Calculated properties

| compound | space group | system | observed | functional | result |
|---|---|---|---|---|---|
| arsenic dioxide | - | selenium-on-oxygen substitution (site 1 of 3) in a sheet, 1 of 16 replaced | - | DFT (r2SCAN) | lattice parameter along the a axis 5.025 Å; lattice constant b 7.881 Å; vertical distance between the top and bottom atoms 5.694 Å; avg. dopant–NN distance (2 neighbors) 2.380 Å; areal strain based on area per atom 2.948 % |
| rhombohedral Ca3CoMnO6 | R-3c | - | a = 9.131, c = 10.579 Å (powder, X-ray diffraction) | DFT (r2SCAN) | lattice parameter along the a axis 9.128 Å; c 10.50 Å; mass density 4.340 g/cm³; average nearest-neighbor distance ⟨d_NN⟩ 2.043 Å; mean bond length at the Co site for 6-fold coordination 2.127 Å |
| rhombohedral Zn3S2Te | R3m | - | - | DFT (r2SCAN) | lattice parameter along the a axis 3.986 Å; c 29.40 Å |
| rhombohedral Hf4Zr2C5 | R-3m | niobium-on-hafnium substitution (site 1 of 2), 1 of 12 replaced | - | DFT (r2SCAN) | lattice parameter along the a axis 3.628 Å; c 42.26 Å; avg. dopant–NN distance (4 neighbors) 2.116 Å; atomic volume change ΔΩ/Ω_0 -0.670 % |
| CdI2-type hafnium diselenide | - | gallium-on-hafnium substitution, x_Ga = 11.1% | - | r2SCAN+D3(BJ) | lattice parameter along the a axis 3.736 Å; c 6.117 Å; avg. dopant–NN distance (6 neighbors) 2.622 Å; atomic volume change ΔΩ/Ω_0 -1.731 % |
| orthorhombic Mg2RhIn3 | Pmma | - | - | DFT (r2SCAN) | lattice parameter along the a axis 9.076 Å; lattice constant b 3.658 Å; c 7.508 Å |
| monoclinic Rb4IrO4 | C2/m | - | - | hybrid DFT (HSE06) | lattice parameter along the a axis 9.783 Å; lattice constant b 6.540 Å; c 6.479 Å; mass density 5.035 g/cm³; average nearest-neighbor distance ⟨d_NN⟩ 2.318 Å; lattice angle β of the conventional cell 107.9 deg |
| rhombohedral InGa4AsSb4 | R3m | - | - | DFT (r2SCAN) | lattice parameter along the a axis 4.333 Å; c 53.25 Å; mass density 5.499 g/cm³; average nearest-neighbor distance ⟨d_NN⟩ 2.619 Å; minimum interatomic distance 2.463 Å |
| tetragonal MgZn2Te3 | I-4m2 | - | - | hybrid DFT (HSE06) | lattice parameter along the a axis 4.410 Å; c 18.86 Å; mass density 4.871 g/cm³; average nearest-neighbor distance ⟨d_NN⟩ 2.691 Å; minimum interatomic distance 2.673 Å |
| tetragonal InSn3 | I4/mmm | lead-on-indium substitution, 1 of 8 replaced | - | DFT (r2SCAN) | lattice parameter along the a axis 4.981 Å; c 8.769 Å; avg. dopant–NN distance (12 neighbors) 3.442 Å; atomic volume change ΔΩ/Ω_0 0.653 % |
| cubic zinc telluride | F-43m | - | a = 6.104 Å (sphalerite) | hybrid DFT (HSE06) | lattice parameter along the a axis 6.146 Å |
| LaIrAs2 | R-3m | - | - | DFT (r2SCAN) | lattice parameter along the a axis 4.073 Å; c 17.22 Å; mass density 9.684 g/cm³; average nearest-neighbor distance ⟨d_NN⟩ 2.672 Å; minimum interatomic distance 2.568 Å |
| tetragonal Sc2Te | I4/mmm | indium-on-scandium substitution (5-fold site), 1 of 20 replaced | - | DFT (r2SCAN) | lattice parameter along the a axis 4.174 Å; c 15.93 Å; avg. dopant–NN distance (5 neighbors) 3.163 Å; atomic volume change ΔΩ/Ω_0 2.173 % |
| orthorhombic ScSbTe3 | Pnma | - | - | DFT (r2SCAN) | lattice parameter along the a axis 10.61 Å; lattice constant b 4.225 Å; c 15.03 Å |
| hexagonal ScTaN2 | P63/mmc | yttrium-on-scandium substitution, 1 of 8 replaced | - | DFT (PBEsol) | lattice parameter along the a axis 3.062 Å; c 10.58 Å; avg. dopant–NN distance (6 neighbors) 2.277 Å; atomic volume change ΔΩ/Ω_0 1.555 % |
| β-molybdenum digermanide | - | strontium-on-molybdenum substitution, 1 of 9 replaced | - | DFT (r2SCAN) | lattice parameter along the a axis 3.377 Å; c 8.375 Å; avg. dopant–NN distance (10 neighbors) 2.889 Å; atomic volume change ΔΩ/Ω_0 5.856 % |
| rhombohedral Sb4SeTe5 | R3m | tin-on-antimony substitution (site 2 of 4), 1 of 16 replaced | - | r2SCAN+D3(BJ) | lattice parameter along the a axis 4.223 Å; c 60.98 Å; avg. dopant–NN distance (6 neighbors) 3.031 Å; atomic volume change ΔΩ/Ω_0 -0.921 % |
| orthorhombic Sc7Te | Cmcm | iodine-on-tellurium substitution, 1 of 4 replaced | - | DFT (r2SCAN) | lattice parameter along the a axis 3.599 Å; lattice constant b 11.59 Å; c 18.71 Å; avg. dopant–NN distance (11 neighbors) 3.166 Å; atomic volume change ΔΩ/Ω_0 0.049 % |
| RbNaTlBi | - | (11-20) film, about 11 Å thick (on the ordered crystal's own axes) | - | DFT (PBEsol) | lattice parameter along the a axis 6.962 Å; lattice constant b 9.146 Å; average nearest-neighbor distance ⟨d_NN⟩ 3.238 Å; vertical distance between the top and bottom atoms 8.411 Å |
| tetragonal CdZnI4 | P-4m2 | bromine-on-iodine substitution (next to 2 Cd), 1 of 16 replaced | - | r2SCAN+D3(BJ) | lattice parameter along the a axis 4.241 Å; c 12.71 Å; avg. dopant–NN distance (2 neighbors) 2.635 Å; atomic volume change ΔΩ/Ω_0 -1.056 % |
| rhombohedral NbSi4C5 | R3m | - | - | DFT (r2SCAN) | lattice parameter along the a axis 3.125 Å; c 39.43 Å |
| monoclinic RuAgO4 | C2/c | - | - | DFT (r2SCAN) | lattice parameter along the a axis 7.248 Å; lattice constant b 11.74 Å; c 5.125 Å |
| Ge2C | I-4m2 | - | - | DFT (r2SCAN) | lattice parameter along the a axis 3.481 Å; c 14.94 Å; mass density 5.771 g/cm³; average nearest-neighbor distance ⟨d_NN⟩ 2.099 Å; minimum interatomic distance 2.045 Å |
| Y2Pt3PdGe4 | P-4m2 | - | - | DFT (r2SCAN) | lattice parameter along the a axis 4.280 Å; c 10.05 Å |
| monoclinic SrTiF5 | C2/c | - | - | DFT (r2SCAN) | lattice parameter along the a axis 6.800 Å; lattice constant b 7.229 Å; c 7.584 Å |
| tetragonal BaYIn2 | P4/mmm | - | - | DFT (r2SCAN) | lattice parameter along the a axis 3.982 Å; c 8.071 Å; mass density 5.915 g/cm³; average nearest-neighbor distance ⟨d_NN⟩ 3.368 Å; minimum interatomic distance 3.258 Å |
| trigonal TiMoSi3C5 | P3m1 | bismuth-on-titanium substitution, 1 of 4 replaced | - | DFT (r2SCAN) | lattice parameter along the a axis 3.136 Å; c 13.67 Å; avg. dopant–NN distance (4 neighbors) 2.353 Å; atomic volume change ΔΩ/Ω_0 2.111 % |
| monoclinic InGa3P3As | Pm | - | - | DFT (r2SCAN) | lattice parameter along the a axis 6.531 Å; lattice constant b 3.952 Å; c 6.866 Å |
| tetragonal Fe2NiB2 | P4/mbm | cobalt-on-iron substitution, 1 of 16 replaced | - | DFT (PBEsol) | lattice parameter along the a axis 5.303 Å; c 2.930 Å; avg. dopant–NN distance (6 neighbors) 2.136 Å; atomic volume change ΔΩ/Ω_0 -0.048 % |
| rhombohedral In7P2As2Sb3 | R3m | - | - | DFT (r2SCAN) | lattice parameter along the a axis 4.414 Å; c 75.88 Å |
| trigonal Yb3Si5 | P31m | germanium-on-silicon substitution (3-fold site), 1 of 15 replaced | - | DFT (r2SCAN) | lattice parameter along the a axis 6.636 Å; c 4.140 Å; avg. dopant–NN distance (3 neighbors) 2.467 Å; atomic volume change ΔΩ/Ω_0 -0.014 % |
| TaNb2AsP2 | Imm2 | - | - | DFT (r2SCAN) | lattice parameter along the a axis 3.369 Å; lattice constant b 3.370 Å; c 34.72 Å |